Simulation summary

formula & space group & case & method & remark & result & experimental value \\
\hline
high quartz (SiO2) & - & - & MACE-MPA-0+D3(BJ) (machine-learned potential) & - & cell volume per atom 13.8 Å^3/atom & volume = 13.23 Å³/atom (diffraction) \\
MgZn3S2Se2 & P3m1 & (11-20) slab, 7.8-Å-thick slab & HSE06@PBE & - & theoretical smallest direct gap 3.454 eV & - \\
rutile-type PdF2 & P42/mnm & (0 0 1) slab, 8.7-Å-thick slab & PBE & - & surface energy γ 0.58 J/m2 & - \\
InGa5S6 & - & sheet & PBE & doubtful: the cell and its end members may not have kept one structure & ΔE_mix vs. isostructural 2D InS and 2D GaS 9.257 meV/atom & - \\